Crystal & Space group & Case & Functional & Result & measured \\
\hline
GaAl3N4 & Pm & Zn substituting for Al (site 2 of 6), 1 in 12 & DFT-PBEsol & lattice constant a 5.055 Å; lattice constant b 3.129 Å; lattice constant c 10.90 Å; mean distance from the doped site to its 4 nearest neighbours 2.000 Å; change in volume per atom 0.842 % & - \\
cubic La$_2$O$_3$ & Ia$\bar{3}$ & La-site Y (site 2 of 2), 1 in every 16 substituted & DFT-r2SCAN & lattice constant a 11.33 Å; mean distance from the doped site to its 6 nearest neighbours 2.326 Å; change in volume per atom -1.242 % & - \\
beta-N$_4$Si$_3$ & - & - & DFT-PBEsol & lattice constant a 7.629 Å; lattice constant c 2.912 Å & a = 7.608, c = 2.911 Å (β) \\
BaO$_6$SrTiZr & F$\bar{4}$3m & - & DFT-PBE & lattice constant a 8.178 Å & - \\
AlAs$_4$Ga$_3$ & Amm2 & As-site Ge (next to 4 Ga), doped with 12.5% germanium & DFT-PBEsol & lattice constant a 4.017 Å; lattice constant b 8.087 Å; lattice constant c 11.37 Å; mean distance from the doped site to its 4 nearest neighbours 2.439 Å; change in volume per atom 0.296 % & - \\
TiTaCN & R3m & Bi substituting for Ta, 1 in 7 & DFT-r2SCAN & lattice constant a 3.127 Å; lattice constant c 15.29 Å; mean distance from the doped site to its 6 nearest neighbours 2.355 Å; change in volume per atom 3.733 % & - \\
Co$_2$Cu & P$\bar{3}$m1 & Co-site Fe (site 1 of 4), doped with 4.17% iron & DFT-PBEsol & lattice constant a 2.463 Å; lattice constant c 24.47 Å; mean distance from the doped site to its 12 nearest neighbours 2.497 Å; change in volume per atom 0.229 % & - \\
Zr2Sn2S7Se & P3m1 & Al substituting for Sn (site 2 of 2), 1 in 6 & r2SCAN+D3(BJ) & lattice constant a 3.673 Å; lattice constant c 23.24 Å; mean distance from the doped site to its 6 nearest neighbours 2.450 Å; change in volume per atom -2.921 % & - \\
AlGa$_2$N$_3$ & Cmc2$_1$ & Al-site Pb, 1 in every 4 substituted & DFT-PBEsol & lattice constant a 3.212 Å; lattice constant b 16.72 Å; lattice constant c 5.228 Å; mean distance from the doped site to its 4 nearest neighbours 2.219 Å; change in volume per atom 5.786 % & - \\
C$_2$GeSi$_3$ & Imm2 & C-site N, doped with 10% nitrogen & DFT-PBEsol & lattice constant a 3.108 Å; lattice constant b 10.44 Å; lattice constant c 4.791 Å; mean distance from the doped site to its 4 nearest neighbours 1.946 Å; change in volume per atom -0.585 % & - \\
MoN$_2$Zr & P3m1 & - & DFT-PBEsol & lattice constant a 2.978 Å; lattice constant c 5.579 Å & - \\
cubic spinel Ge$_3$N$_4$ & - & - & DFT-PBEsol & lattice constant a 8.233 Å; density 6.521 g/cm³; mean distance to the nearest neighbour 1.925 Å; mean distance from Ge to its 4 nearest neighbours 1.962 Å & a = 8.213 Å (powder, X-ray diffraction), density 6.57 g/cm³ (γ, spinel) \\
MoAl5 & P6322 & - & DFT-PBEsol & lattice constant a 4.884 Å; lattice constant c 8.830 Å; density 4.203 g/cm³; mean distance to the nearest neighbour 2.739 Å; shortest distance between two atoms 2.735 Å & a = 4.912, c = 8.86 Å (diffraction); MoAl5 (phase not stated): density 3.981 g/cm³ (X-ray) \\
Fe & - & film with its surfaces parallel to the (001) planes, thickness: approx. 10 Å & DFT-PBE & lattice constant a 2.833 Å; mean distance to the nearest neighbour 2.452 Å; height between the outermost atoms 8.604 Å & - \\
Sc2AlN3 & P2/m & C substituting for N (site 2 of 4), 8.33% C & DFT-PBE & lattice constant a 5.408 Å; lattice constant b 3.119 Å; lattice constant c 7.633 Å; mean distance from the doped site to its 6 nearest neighbours 2.200 Å; change in volume per atom 0.961 % & - \\
HfSe$_4$Zr & P2$_1$/m & - & PBE+D3(BJ) & lattice constant a 8.839 Å; lattice constant b 3.729 Å; lattice constant c 8.846 Å; density 6.684 g/cm³; mean distance to the nearest neighbour 2.671 Å; β of the conventional cell 93.62 ° & - \\